Computed values

compound, space group, case, theory, largest local magnetic moment (spin contribution) [Bohr magnetons], expt.
orthorhombic CrI2, -, "sheet, layer count 1", r²SCAN+rVV10, 3.836, -
Cr2MnO4, F-43m, -, PW91+U, 4.537, -
(111)-oriented L12 Pt3Mn surface, Pm-3m, 8.9 Å thick layer, PBE, 3.908, -
Cr2BrCl5, -, sheet, PBEsol, 2.846, -
(001)-oriented WNiO4 surface, P2/c, 4.9 Å thick layer, PBE+U, 1.748, -
Fe2CdO4, I41/amd, -, LDA, 3.570, -
Mn2Ba3O8, R-3m, -, mBJ, 1.399, -
Mn3Cd2O8, P63mc, -, PBE, 2.772, -
AlGa3InP5, R3m, "neutral P monovacancy (site 3 of 5), supercell of 40 atoms", r2SCAN, 0.064, -
B2 ScRh, Pm-3m, "neutral Rh vacancy, 32-atom cell", r2SCAN, 0.059, -
FeAlF5, Immm, "(100) surface, 5.4 Å film", PBE, 3.321, -
Cr2F5, C2/c, -, PBEsol, 2.923, "ordered moment = 3.59 μB (for Cr, 2 K, neutron powder diffraction)"